We ran HSE06+D3 on HRhS$_{2}$ in Pmn2$_{1}$ ((010) in-plane biaxial strain of -1%) and found that its lowest zone-center optical phonon frequency (negative if imaginary) is 98.36 cm⁻¹. We ran r2SCAN meta-GGA on ordered In$_{0.25}$Al$_{0.75}$As$_{0.75}$P$_{0.25}$ in P3m1 and found that its lowest zone-center optical phonon frequency (negative if imaginary) is 46.72 cm⁻¹, its Tr(κ$_{L}$)/3 at 300 K is 24.08 W/m-K, its κ$_{L}$ (⊥ c, 300 K) is 29.84 W/m-K, its c-axis κ$_{lat}$ at 300 K is 12.56 W/m-K and its mean κ$_{lat}$ of the monoisotopic crystal at T = 300 K is 24.10 W/m-K. In experiments on Ti2N (P42/mnm), the volume is 12.37 Å³/atom (diffraction). When ε-Ti2N in P42/mnm is calculated with optB88-vdW, the volume is 12 A^3/atom. We ran SevenNet-0 (machine-learned potential) on ZrSi$_{2}$C$_{3}$ in Imm2 (lattice parameters set to TiSi$_{2}$C$_{3}$ values) and found that its lowest zone-center optical phonon frequency (negative if imaginary) is 146.3 cm⁻¹. We ran PET-OMAD-S (machine-learned potential) on Ca2AuAl7 in P4mm (remark: without LO-TO splitting) and found that its ω$_{max}$(Γ) is 389 cm⁻¹. We ran PET-MAD-S 1.6 (machine-learned potential) on YSn$_{2}$N$_{3}$ in I4/mmm and found that its volume is 14 A^3/atom. We ran HISS on HfTa$_{2}$NbC$_{4}$ in Pmmm (lattice parameters set to VTa$_{2}$NbC$_{4}$ values) and found that its theoretical E$_{g}$ is 0.0 eV. When TiMg$_{2}$ in P6/mmm is calculated with r2SCAN meta-GGA, the enthalpy of formation is 0.3 eV per atom. Measurements on unstrained TiSi2 (Fddd) find a volume of 14.14 Å³/atom (diffraction). We ran TM on C54 TiSi$_{2}$ (-1.2% uniaxial deformation along [100]) and found that its volume is 14 A^3/atom. We ran DFT (PBEsol) on MgCaO$_{2}$ in R$\bar{3}$m ((0001) in-plane biaxial strain of -1.6%) and found that its ε(0) is 13. We ran r2SCAN meta-GGA on GaPO$_{2}$S$_{2}$ in P1 and found that its m$_{h}$* (harmonic average over directions) is 1.233 m_0. When SrCuCl4 in I4/mcm is calculated with DFT (PBEsol) (remark: not the ground state), the stiffness matrix element C44 is 5.55 GPa, the maximum local spin moment is 0.481 Bohr magnetons, the ν$_{VRH}$ is 0.378, the polycrystalline longitudinal elastic wave velocity v$_{l}$ is 3.951 km s⁻¹, the speed of sound (shear waves, polycrystal) is 1.752 km s⁻¹ and the θ$_{D}$ from the mean sound velocity is 203.8 K. We ran PET-OMat-S (machine-learned potential) on ordered Mg$_{0.5}$Zn$_{1.5}$Ni in P6/mmm and found that its stiffness matrix element C44 is 46.79 GPa, its ν$_{VRH}$ is 0.305, its polycrystalline longitudinal elastic wave velocity v$_{l}$ is 4.942 km s⁻¹, its speed of sound (shear waves, polycrystal) is 2.618 km s⁻¹ and its θ$_{D}$ from the mean sound velocity is 355.9 K. We ran PET-OMat-S (machine-learned potential) on Ti$_{2}$VRh in P4/mmm and found that its volume is 15 A^3/atom. In experiments on Co2MnAl (alloy, Pm-3m), the formation enthalpy is -110.4 kJ/mol (298 K, high-temperature direct synthesis calorimetry). We ran r2SCAN meta-GGA on Co$_{2}$MnAl in P4/mmm and found that its enthalpy of formation is -0.4 eV per atom. We ran r2SCAN meta-GGA on fluorite-type LaH$_{2}$ in Fm$\bar{3}$m and found that its dimensionless electron–phonon coupling λ$_{el}$-ph is 0.258 and its electronic mean free path ℓ at 300 K is 8.202 nm.